DFT (PBEsol) gives the point defect $\mathrm{Ti_{Zr}}$ in ordered Hf$_{0.5}$Zr$_{0.5}$O$_2$ in P$\bar{4}$m2 (1 in 4) a lattice parameter along the a axis of 3.578 Å, a c of 5.059 Å, an average nearest-neighbor distance at the 4-coordinate dopant site of 1.879 Å and a ΔV/V (per-atom volumes) of -1.822 %. DFT (PBE) predicts that Ga6P3As2Sb in P3m1 has a lattice parameter along the a axis of 4.023 Å and a c of 19.95 Å. DFT (PBEsol) gives ScInAl$_2$O$_6$ in R3 a lattice parameter along the a axis of 5.110 Å and a c of 13.25 Å. DFT (PBE) gives rocksalt titanium nitride in Fm$\bar{3}$m a lattice parameter along the a axis of 4.247 Å, a ρ$_{calc}$ of 5.364 g/cm3, a nearest-neighbor distance averaged over all atoms of 2.124 Å and a shortest interatomic distance of 2.124 Å. When it is measured, a = 4.246 Å (298 K, powder XRD) and the density is 5.43 g/cm³ (face-centred cubic). DFT (PBEsol) predicts that Mo substituting for Nb in NbGa3 in I4/mmm (6.25% Mo) has a lattice parameter along the a axis of 3.771 Å, a c of 8.663 Å, an average nearest-neighbor distance at the 12-coordinate dopant site of 2.795 Å and a ΔV/V (per-atom volumes) of -0.279 %. DFT (PBE) predicts that Ba$_2$ScTaO$_6$ in P4/mmm has a lattice parameter along the a axis of 4.139 Å and a c of 8.423 Å. PBE+D3(BJ) gives ZrPtSe$_3$Te in Cm a lattice parameter along the a axis of 13.85 Å, a b of 3.709 Å, a c of 6.239 Å, a ρ$_{calc}$ of 7.478 g/cm3, a nearest-neighbor distance averaged over all atoms of 2.586 Å and an interaxial angle β in the conventional cell of 115.6 deg. PBE+D3(BJ) gives NbWS$_2$Se$_2$ in Cm a lattice parameter along the a axis of 12.27 Å, a b of 3.293 Å, a c of 5.714 Å, a ρ$_{calc}$ of 7.266 g/cm3, a nearest-neighbor distance averaged over all atoms of 2.460 Å and an interaxial angle β in the conventional cell of 98.97 deg. rev-vdW-DF2 predicts that the point defect $\mathrm{Ge_{Mn}}$ in MnPS$_3$ (manganese phosphorus trisulfide) in C2/m (1 in 6) has a lattice parameter along the a axis of 6.045 Å, a b of 10.48 Å, a c of 6.719 Å, an average nearest-neighbor distance at the 6-coordinate dopant site of 2.708 Å and a ΔV/V (per-atom volumes) of 2.039 %. DFT (PBEsol) predicts that MgNiH$_2$ in P4/mmm (under +1% of biaxial strain in the (001) plane (on the ordered crystal's own axes)) has a lattice parameter along the a axis of 3.285 Å and a c of 3.123 Å. r2SCAN meta-GGA gives the point defect $\mathrm{Te_{Se}}$ (site 2 of 3) in ordered CdS$_{0.25}$Se$_{0.75}$ in P3m1 (1 in 12) a lattice parameter along the a axis of 4.317 Å, a c of 14.08 Å, an average nearest-neighbor distance at the 4-coordinate dopant site of 2.782 Å and a ΔV/V (per-atom volumes) of 1.294 %. r2SCAN meta-GGA predicts that Na2PdC2 in P-3m1 has a lattice parameter along the a axis of 4.432 Å and a c of 5.252 Å. Measurements on it find a = 4.464 Å (powder diffraction). DFT (PBE) predicts that the point defect $\mathrm{P_{Ge}}$ (site 3 of 5) in ordered Ge$_{0.625}$Si$_{0.375}$ in Cm (1 in 20) has a lattice parameter along the a axis of 14.79 Å, a b of 3.970 Å, a c of 6.919 Å, an average nearest-neighbor distance at the 4-coordinate dopant site of 2.419 Å and a ΔV/V (per-atom volumes) of -0.353 %. DFT (PBEsol) gives fluorite cadmium fluoride in Fm$\bar{3}$m a lattice parameter along the a axis of 5.396 Å, a ρ$_{calc}$ of 6.359 g/cm3, a nearest-neighbor distance averaged over all atoms of 2.337 Å and an average distance from Cd to its 8 nearest neighbors of 2.337 Å. As measured, it has a = 5.388 Å and a density of 6.39 g/cm³. DFT (PBEsol) predicts that 4H-barium ruthenate in P6$_3$/mmc has a lattice parameter along the a axis of 5.703 Å and a c of 9.455 Å. Experimentally, it has a = 5.729, c = 9.5 Å (4H). DFT (PBE) gives AgPb in Pm-3m a lattice parameter along the a axis of 3.661 Å.